Calculated properties

| compound | symmetry | case | theory | volume [Å³/atom] | expt. |
|---|---|---|---|---|---|
| WMo2 | P-1 | at 15 GPa | EAM (force field) | 15.1 | - |
| NaCuIn2Se2Te2 | C2 | - | r²SCAN | 30.3 | - |
| C14 TaCo2 | - | uniaxial strain ε = +4.5% along [11-20] | SevenNet-l3i5 (machine-learned potential) | 12.9 | unstrained TaCo2 (Fd-3m): volume = 12.59 Å³/atom (diffraction) |
| Nb2CoCu | I4/mmm | uniaxial strain ε = -3% along [110] | MACE-MPA-0 (machine-learned potential) | 14.6 | - |
| Cu2Se | P-3m1 | - | optPBE-vdW | 16.5 | Cu2Se (F-43m): volume = 16.60 Å³/atom (diffraction) |
| GaSbO4 | C2/m | - | CHGNet 0.3.0+D3(BJ) (machine-learned potential) | 12.8 | - |
| ScTiZr6 | P-6m2 | - | GGA-PBEsol | 21.7 | - |
| NaCu2VS4 | P-42m | - | MACE-MPA-0 (machine-learned potential) | 25.5 | - |